First-principles data

We ran SCAN on 2H-SiC [P6$_{3}$mc] (+0.5% uniaxial deformation along [11-20]) and found that its calculated smallest direct gap is 4.425 eV. As measured, unstrained SiC (cubic, F-43m) has a smallest direct gap of 6.0 eV (300 K). When MgZn$_{3}$S$_{3}$Se [Amm2] (-3% (001) biaxial strain, out-of-plane dimension fixed) is calculated with PBEsol0, the calculated smallest direct gap is 3.913 eV. We ran evGW@r2SCAN on Ge$_{2}$BiSbSe$_{5}$ [Cm] (-1% uniaxial deformation along [100]) and found that its calculated smallest direct gap is 0.429 eV. When BaSrHgSb2 [Cmc21] is calculated with HISS, the calculated smallest direct gap is 0.768 eV. We ran HSE06 on KNbSe$_{2}$ [P6$_{3}$/mmc] and found that its calculated smallest direct gap is 1.376 eV. We ran PBEsol on NaGaIn2F6 [R-3m] and found that its calculated smallest direct gap is 3.070 eV. We ran HSE06 on BaTiP$_{2}$O$_{8}$ [P-3m1] and found that its calculated smallest direct gap is 4.163 eV. When reidite (ZrSiO$_{4}$) [I4$_{1}$/a] is calculated with HSE06, the calculated smallest direct gap is 6.142 eV. We ran PBEsol on BiAlO3 [R3c] (on the lattice of InAlO3) and found that its calculated smallest direct gap is 2.750 eV. We ran LDA on Ca$_{4}$TeSeF$_{4}$ [Cmmm] (+2% biaxial strain parallel to (001)) and found that its calculated smallest direct gap is 2.200 eV. When GaAlAsSb [R3m] (-3% biaxial strain parallel to (0001)) is calculated with HSE06, the calculated smallest direct gap is 0.342 eV. When hexagonal ZnTe [P6$_{3}$mc] (+2.4% (0001) biaxial strain, out-of-plane dimension fixed) is calculated with HSE06, the calculated smallest direct gap is 2.038 eV. Experimentally, ZnTe (P63mc) has a band gap of 2.3 eV (nanostructure, micro-photoluminescence of single nanowires at room temperature).